According to PBEsol, AlP (No. 136) has a wavenumber of the lowest-lying optical phonon at the Brillouin zone centre (negative if imaginary) of 40.89 cm-1, a lattice thermal conductivity (κxx + κyy + κzz)/3 at 300 K of 37.96 W m-1 K-1, a basal-plane (⊥ c) lattice thermal conductivity at T = 300 K of 32.65 W m-1 K-1, a κph ∥ c at 300 K of 48.58 W m-1 K-1 and a κl,avg (300 K, no isotope scattering) of 37.96 W m-1 K-1. Experimentally, AlP (F-43m) has a thermal conductivity of 0.9 W/(cm K) (300 K). Experimentally, AlP (zincblende, F-43m) has a thermal conductivity of 90 W/(m K) (298 K) and a thermal conductivity of 0.9 W/(cm K).
At the HSE06 level, Cu₃SbS₄ (No. 215) shows a mean atomic volume of 19.7 Å³/atom. Experiment gives Cu3SbS4 (I-42m) a volume of 19.55 Å³/atom (diffraction).
According to PBE0-1/3, In2O3 (Pbcn) (+1.5% biaxial strain in the (010) plane) has a calculated VBM–CBM gap of 3.96 eV. In the lab, unstrained In2O3 (Ia-3) shows a band gap of 2.7 eV (300 K, indirect).
According to optPBE-vdW, rock-salt GaTe (No. 225) (+2.25% biaxial strain in the (001) plane, other dimensions held) has a wavenumber of the lowest-lying optical phonon at the Brillouin zone centre (negative if imaginary) of 23.92 cm-1.
At the PBEsol level, In₃AgLa (No. 107) shows a mean atomic volume of 24.8 Å³/atom.
According to r2SCAN, L12 FeNi₃ (No. 221) (-3% uniaxial strain along [110], other dimensions held) has a wavenumber of the lowest-lying optical phonon at the Brillouin zone centre (negative if imaginary) of 222.6 cm-1.
At the PBEsol level, CdGeN₂ (No. 166) shows a DOS near EF (about ±0.2 eV) of 0.176 states/eV per atom, a Fermi velocity averaged over the Fermi surface of 2.657 10⁵ m/s, an elastic stiffness constant C11 of 97.32 GPa, an elastic stiffness constant C12 of 51.07 GPa, an elastic stiffness constant C13 of 69.77 GPa and an elastic stiffness constant C33 of 243.2 GPa.
According to GAM, MgIn2ZnF6 (Fm-3m) has a wavenumber of the lowest-lying optical phonon at the Brillouin zone centre (negative if imaginary) of 54.11 cm-1, an average ε∞ of 3.477, a polarization-averaged long-wavelength refractive index of 1.865 and an optical birefringence (extraordinary minus ordinary) of 0.000.